First-principles data

Calculations on AlFe₂V (Fm3̄m) with r²SCAN (remark: doubtful: it includes the strain energy of another functional's geometry) yield a formation energy from the elements of -0.28 eV per atom. With GGA-PBEsol, we obtain for SiTa (Pm3̄m) a formation energy from the elements of -0.15 eV per atom. With GGA-PBEsol, we obtain for AgAl₅Ta₂ (P4/mmm) a formation energy from the elements of -0.10 eV per atom. Calculations on hexagonal TeZn (P6₃mc) with rSCAN (remark: doubtful: it includes the strain energy of another functional's geometry) yield a formation energy from the elements of -0.55 eV per atom. As measured, TeZn (zincblende, F-43m) has a formation enthalpy of -120.5 kJ/mol (298 K). With r²SCAN, we obtain for C₂NbTa (P6̄m2) a formation energy from the elements of -0.28 eV per atom. With GGA-PBE, we obtain for Nb2AlC MAX phase (P63/mmc) a formation energy from the elements of -0.60 eV per atom. With optB88-vdW, we obtain for famatinite Cu₃S₄Sb (I4̄2m) (remark: doubtful: it includes the strain energy of another functional's geometry) a formation energy from the elements of -0.34 eV per atom. In experiments on it, the formation enthalpy is -248 kJ/mol (powder, 298 K, EMF). With r²SCAN, we obtain for CdAg2S2 (P-3m1) (remark: doubtful: it includes the strain energy of another functional's geometry) a formation energy from the elements of -0.30 eV per atom. With PET-MAD-S 1.6 (machine-learned potential), we obtain for Ti4Al2CN (P-3m1) a formation energy from the elements of -1.07 eV per atom. With PET-OMat-S (machine-learned potential), we obtain for Cl₂IRb (R3̄m) a formation energy from the elements of -1.26 eV per atom. When Cl2IRb (Pnma) is measured, the formation enthalpy is -491.3 kJ/mol (powder, reaction calorimetry with aqueous silver nitrate). With MACE-MPA-0 (machine-learned potential), we obtain for Co₂MoRh (P4/mmm) a formation energy from the elements of -0.02 eV per atom. With GGA-PBEsol, we obtain for YAlN2 (P4/nmm) a formation energy from the elements of -1.39 eV per atom. Calculations on Al3PSb2 (I-4m2) with GGA-PBE yield a formation energy from the elements of -0.26 eV per atom. Calculations on Ca₃MgO₄ (Pm3̄m) with GGA-PBEsol yield a formation energy from the elements of -2.90 eV per atom. With GGA-PBEsol, we obtain for PdSe₃Sr₂ (Immm) a formation energy from the elements of -1.37 eV per atom. Calculations on AlCMoW (P3m1) with GGA-PBEsol yield a formation energy from the elements of -0.08 eV per atom. With r²SCAN, we obtain for AgFe₃ (Pm3̄m) (remark: doubtful: it includes the strain energy of another functional's geometry) a formation energy from the elements of 0.36 eV per atom. Calculations on C₂MoZr (P6̄m2) with PW91 yield a formation energy from the elements of -0.46 eV per atom. With DFT-LDA, we obtain for ScInN2 (P-4m2) a formation energy from the elements of -1.09 eV per atom. With LAK, we obtain for BeCu₃Zn₂ (P3̄m1) (remark: doubtful: it includes the strain energy of another functional's geometry) a formation energy from the elements of -0.01 eV per atom. Calculations on AgAl₅MoW (P4/mmm) with PET-OMat-S (machine-learned potential) yield a formation energy from the elements of -0.07 eV per atom. With PET-OMat-S+D3(BJ) (machine-learned potential), we obtain for AlScIn2N4 (R3m) a formation energy from the elements of -0.73 eV per atom. Calculations on A15 AuZr₃ with PET-OMAD-S (machine-learned potential) yield a formation energy from the elements of -0.40 eV per atom. With GGA-PBEsol, we obtain for AgCu2Ge (Fm-3m) a formation energy from the elements of 0.08 eV per atom. Calculations on Ge₂HfTi (P4/mmm) with PET-OMat-S (machine-learned potential) yield a formation energy from the elements of -0.51 eV per atom. Calculations on CdZnTe2 (P-4m2) with DFT-LDA yield a formation energy from the elements of -0.36 eV per atom. Calculations on O₈RuSi₃ (Immm) with GGA-PBEsol (remark: not the ground state) yield a formation energy from the elements of -2.31 eV per atom. Calculations on Ti2HfCN2 (I4/mmm) with DFT-LDA yield a formation energy from the elements of -1.73 eV per atom. Calculations on Li8SeS3 (Pm-3m) with GGA-PBE yield a formation energy from the elements of -1.32 eV per atom. With rSCAN, we obtain for M'-type O₄TaY (remark: doubtful: it includes the strain energy of another functional's geometry) a formation energy from the elements of -3.62 eV per atom. In experiments on O4TaY (P2/c), the formation enthalpy is -2067 kJ/mol, or -3.571 eV/atom (M' monoclinic, powder, 298 K, oxide melt solution calorimetry with literature oxide enthalpies). With PET-OMat-S (machine-learned potential), we obtain for δ-TiH2 (Fm-3m) a formation energy from the elements of -0.51 eV per atom. In experiments on it, the formation enthalpy is -144.4 kJ/mol (powder, experimental value quoted from a compilation). With revPBE, we obtain for AgCuSn (F4̄3m) a formation energy from the elements of 0.13 eV per atom.